[r²SCAN] Mg₃TeO₆ in R3: hydrostatic pressure coefficient of the energy gap = 48.0 meV/GPa, calculated band-gap deformation potential dE_g/d ln V = -7.24 eV, calculated logarithmic volume derivative of the minimum direct bandgap = -7.20 eV, bulk modulus B = 151 GPa
[r²SCAN] Li₂Ca₄Si₄O₁₃ in P1̄: hydrostatic pressure coefficient of the energy gap = 56.2 meV/GPa, calculated band-gap deformation potential dE_g/d ln V = -4.78 eV, calculated logarithmic volume derivative of the minimum direct bandgap = -4.77 eV, bulk modulus B = 85.0 GPa
[r²SCAN] Ba3Er2Cu2PtO10 in C2/m (remark: 4f levels left out; 4f moments left out): hydrostatic pressure coefficient of the energy gap = 2.0 meV/GPa, calculated band-gap deformation potential dE_g/d ln V = -0.24 eV, calculated logarithmic volume derivative of the minimum direct bandgap = -0.09 eV, logarithmic derivative of the magnetic moment with respect to volume = 0.06, bulk modulus B = 118 GPa
[r2SCAN+U] MgVSi2O6 in C2/c: hydrostatic pressure coefficient of the energy gap = -7.0 meV/GPa, calculated band-gap deformation potential dE_g/d ln V = 0.86 eV, calculated logarithmic volume derivative of the minimum direct bandgap = 0.88 eV, logarithmic derivative of the magnetic moment with respect to volume = 0.21, bulk modulus B = 122 GPa
[r2SCAN+rVV10] MgCd4Te5 in I-4m2: hydrostatic pressure coefficient of the energy gap = 80.1 meV/GPa, calculated band-gap deformation potential dE_g/d ln V = -3.33 eV, calculated logarithmic volume derivative of the minimum direct bandgap = -3.33 eV, bulk modulus B = 41.6 GPa
[r2SCAN+rVV10] Ge8Te7Se in R3m: hydrostatic pressure coefficient of the energy gap = -55.5 meV/GPa, calculated band-gap deformation potential dE_g/d ln V = 1.87 eV, bulk modulus B = 33.7 GPa
[r2SCAN+rVV10] Ba₂OSe in Cmc2₁: hydrostatic pressure coefficient of the energy gap = -7.8 meV/GPa, calculated band-gap deformation potential dE_g/d ln V = 0.30 eV, bulk modulus B = 38.3 GPa
[r2SCAN+rVV10] RbPt₂Te₃ in R3̄m: hydrostatic pressure coefficient of the energy gap = -101 meV/GPa, calculated band-gap deformation potential dE_g/d ln V = 2.47 eV, calculated logarithmic volume derivative of the minimum direct bandgap = 2.47 eV, bulk modulus B = 24.4 GPa
[r²SCAN] BaSrGeO₄ in P2₁2₁2₁: hydrostatic pressure coefficient of the energy gap = 76.2 meV/GPa, calculated band-gap deformation potential dE_g/d ln V = -6.07 eV, calculated logarithmic volume derivative of the minimum direct bandgap = -6.20 eV, bulk modulus B = 79.6 GPa
[r2SCAN+U] Cu₂FeF₆ in P2₁/c: hydrostatic pressure coefficient of the energy gap = 21.6 meV/GPa, calculated band-gap deformation potential dE_g/d ln V = -0.97 eV, calculated logarithmic volume derivative of the minimum direct bandgap = -0.92 eV, logarithmic derivative of the magnetic moment with respect to volume = 0.01, bulk modulus B = 45.0 GPa
[r²SCAN] InPO₄ in Pnma: hydrostatic pressure coefficient of the energy gap = 58.8 meV/GPa, calculated band-gap deformation potential dE_g/d ln V = -5.90 eV, calculated logarithmic volume derivative of the minimum direct bandgap = -7.12 eV, bulk modulus B = 100 GPa; vs experiment: InPO4 (Cmcm): bulk modulus 97 GPa (powder, synchrotron XRD in a diamond anvil cell)
[r²SCAN] LiAgSO₄ in I4̄: hydrostatic pressure coefficient of the energy gap = 5.8 meV/GPa, calculated band-gap deformation potential dE_g/d ln V = -0.29 eV, calculated logarithmic volume derivative of the minimum direct bandgap = -0.59 eV, bulk modulus B = 49.5 GPa